Simulation summary

Task: estimate the PET-OMat-S (machine-learned potential) result for Fe4 Mn1 Pd3 Pt2 (space group Pm, #6) (remark: without LO-TO splitting).
Answer: ω_max(Γ) 236 cm⁻¹

Task: estimate the SevenNet-0 (machine-learned potential) result for V1 Zn3 (space group Pm-3m, #221) (ε_biax = -4.5% in the (001) plane) (remark: without LO-TO splitting).
Answer: ω_max(Γ) 237 cm⁻¹

Task: estimate the PET-OMat-S (machine-learned potential) result for SiGe (space group R-3m) (remark: without LO-TO splitting).
Answer: ω_max(Γ) 471 cm⁻¹
In the lab, Si0.5Ge0.5 (diamond-type random alloy, Fd-3m) shows a highest zone-centre phonon of 490 cm⁻¹ (film, 300 K, Raman scattering).

Q: What does SevenNet-0 (machine-learned potential) give for Hf2 O9 Sr3 Ti1 (space group P-3m1, #164) (remark: without LO-TO splitting)?
A: The ω_max(Γ) is 827 cm⁻¹.

Task: estimate the PBEsol result for Al1 Ga1 In1 Sb3 (space group Imm2, #44) (uniaxial strain ∥ [001]: +0.5%) (remark: without LO-TO splitting).
Answer: ω_max(Γ) 315 cm⁻¹

Q: What does PET-MAD-S 1.6 (machine-learned potential) give for rock-salt LiCl (space group Fm-3m) (+1% biaxial strain in the (001) plane) (remark: without LO-TO splitting)?
A: The ω_max(Γ) is 210 cm⁻¹.
As measured, LiCl (Fm-3m) has a highest zone-centre phonon of 201 cm⁻¹ (film, far-infrared transmission).

Task: estimate the LDA result for Hf1 O6 Pb2 Zr1 (space group P4/mmm, #123) (pressure: 8 GPa) (remark: without LO-TO splitting).
Answer: ω_max(Γ) 843 cm⁻¹

Q: What does PBEsol give for vacancy-ordered double perovskite Cs2TeCl6 (space group Fm-3m, #225) (uniaxial strain ∥ [110]: -0.5%) (remark: without LO-TO splitting)?
A: The ω_max(Γ) is 278 cm⁻¹.
In the lab, unstrained Cs2TeCl6 (Fm-3m) shows a highest zone-centre phonon of 289 cm⁻¹ (single crystal, Raman).

Q: What does MACE-MPA-0 (machine-learned potential) give for Cs2 Mg3 N2 Se1 (space group P6/mmm, #191) (remark: without LO-TO splitting)?
A: The ω_max(Γ) is 832 cm⁻¹.

Task: estimate the MACE-MPA-0 (machine-learned potential) result for Ge1 Se8 Si1 Sn2 (space group Cmm2, #35) (remark: without LO-TO splitting).
Answer: ω_max(Γ) 257 cm⁻¹

Task: estimate the PBEsol result for alpha-cristobalite SiO2 (uniaxial strain ∥ [001]: -2%) (remark: without LO-TO splitting).
Answer: ω_max(Γ) 1174 cm⁻¹
In experiments on unstrained SiO2 (P41212), the highest zone-centre phonon is 1196 cm⁻¹ (powder, infrared spectroscopy).

Task: estimate the PBE result for Cd1 Pb1 S2 (space group P4/mmm, #123) (pressure: 2 GPa) (remark: without LO-TO splitting).
Answer: ω_max(Γ) 189 cm⁻¹